According to r²SCAN+rVV10, BaSrRh2Co2Sn4 [Imma] has a volume of 21.4 Å³/atom. At the r²SCAN level, Ba2Zn [I4/mmm] shows a volume of 43.8 Å³/atom. At the PET-OMat-S (machine-learned potential) level, tetragonal MnFe<sub>2</sub>Al<sub>3</sub> [P4/mmm] shows a volume of 12.2 Å³/atom. According to HSE06, orthorhombic Na<sub>3</sub>AsS<sub>4</sub> [Pmn2<sub>1</sub>] has a volume of 27.2 Å³/atom. According to PBEsol, tetragonal Ba<sub>2</sub>HfO<sub>4</sub> [I4/mmm] (remark: doubtful: two programs disagree under PBEsol) has a volume of 16.6 Å³/atom. According to HSE06, monoclinic LiCrGe<sub>2</sub>O<sub>6</sub> [C2/c] has a volume of 11.2 Å³/atom. Experiment gives LiCrGe2O6 (P21/c) a volume of 10.79 Å³/atom (295 K, diffraction). According to PET-MAD-S 1.6 (machine-learned potential), triclinic RaI<sub>3</sub>Br [P1] has a volume of 43.3 Å³/atom. According to r²SCAN, tetragonal Sc<sub>4</sub>AsSe<sub>4</sub> [I4/m] has a volume of 22.5 Å³/atom.